crystal  system  method  atomic volume [Å3/atom]  experiment
tetragonal perovskite BaTiO<sub>3</sub>  biaxial ε<sub>∥</sub> = -3.6%, (001) plane  RPBE  14.5  unstrained BaTiO3 (P4mm): volume 12.85 Å³/atom (diffraction)